DFT results

SrNbIr2Al [I-4m2] by r²SCAN -> theoretical density 9.799 g cm⁻³, average nearest-neighbour interatomic distance 2.720 Å, a-axis lattice constant 4.257 Å, cell length c 11.07 Å, ⟨d⟩ from the Nb site to its 4 NNs 2.578 Å
LaAlPb [I41md] by GGA-PBEsol -> theoretical density 7.597 g cm⁻³, average nearest-neighbour interatomic distance 2.909 Å, a-axis lattice constant 4.510 Å, cell length c 16.04 Å, ⟨d⟩ from the Pb site to its 3 NNs 2.639 Å
zircon-type scandium vanadate by GGA-PBEsol -> theoretical density 3.815 g cm⁻³, average nearest-neighbour interatomic distance 1.772 Å, a-axis lattice constant 6.770 Å, cell length c 6.074 Å, ⟨d⟩ from the Sc site to its 8 NNs 2.234 Å [experimental value: density 3600 kg/m³, or 3.6 g/cm³, a = 6.78, c = 6.135 Å (powder)]
Mn6Mo2W [Fmmm] by r²SCAN (remark: doubtful) -> theoretical density 9.064 g cm⁻³, average nearest-neighbour interatomic distance 2.627 Å, a-axis lattice constant 4.491 Å, unit-cell parameter b 8.546 Å, cell length c 13.47 Å, average distance from Mo to its 14 nearest neighbors 2.825 Å